- Ca5Au4Ga in P4/mmm, lattice fixed to that of Ca5Au4Mg: LDA (VWN) calculated electronic band gap 0.0 eV
- C4N5Te3 in P-1: rVV10 calculated electronic band gap 0.0 eV
- TlF in P63/mmc: HSE06 hybrid DFT calculated electronic band gap 3.8 eV
- Y3Ru2In in P4/mmm, uniaxially strained by +1% along [100]: HSEsol calculated electronic band gap 0.0 eV
- CaLaIrPt in Amm2: rVV10 calculated electronic band gap 0.0 eV
- TiPdGe in P-62m: HSE06 hybrid DFT calculated electronic band gap 0.0 eV
- Ba2NiI in P2_1/m, lattice fixed to that of Sr2NiI: r2SCAN meta-GGA calculated electronic band gap 0.0 eV
- Zr3W in Immm: MN15-L calculated electronic band gap 0.0 eV
- MgCdCl2 in P6_3/mmc: HSE06 hybrid DFT calculated electronic band gap 0.1 eV
- chalcopyrite AgAlSe2 in I-42d, -1% biaxial strain in the (001) plane: DD-RSH-CAM calculated electronic band gap 2.7 eV; vs observed: unstrained AgAlSe2 (I-42d): band gap 2.55 eV
- Ba3In2O6 in I4/mmm, -2.4% biaxial strain in the (001) plane, other dimensions held: DFT-LDA calculated electronic band gap 1.0 eV; vs observed: unstrained Ba3In2O6 (tetragonal, I4/mmm): band gap 2.8 eV (powder)
- AuAsSe in P2_1/m: SCAN calculated electronic band gap 0.0 eV
- Ba2AgTl4Al3 in P-4m2: HSE06 hybrid DFT calculated electronic band gap 0.0 eV
- WSiO4 in Pmmm, 50% unlike-species pairs, Pmm2 ordering: vdW-DF (remark: doubtful: a label or description may not fit the structure that was computed) calculated electronic band gap 0.0 eV
- Ge3SnC4 in Pm: TM calculated electronic band gap 0.0 eV
- rock-salt YO: HSE06 hybrid DFT calculated electronic band gap 0.0 eV
- SrLa2Te2F4 in I4/mmm, +2% uniaxial strain along [001], other dimensions held: mTASK calculated electronic band gap 1.8 eV
- In7Te10 in R32, +1.5% (0001) biaxial strain, out-of-plane dimension fixed: r2SCAN meta-GGA calculated electronic band gap 1.3 eV
- TaMo5W3 in Imm2: LAK calculated electronic band gap 0.0 eV
- TiTaNiAl5 in P4/mmm: HSE06 hybrid DFT calculated electronic band gap 0.0 eV
- La2S2HF in Pmma: M08-HX calculated electronic band gap 5.2 eV
- Au2CuSn in R3m: HSE12+SOC calculated electronic band gap 0.0 eV
- C10H24N2NiO6 in C2, at 3 GPa: r2SCAN+rVV10 calculated electronic band gap 3.1 eV
- Ta6V2Pd in Immm, uniaxially strained by +1% along [010]: BEEF-vdW calculated electronic band gap 0.0 eV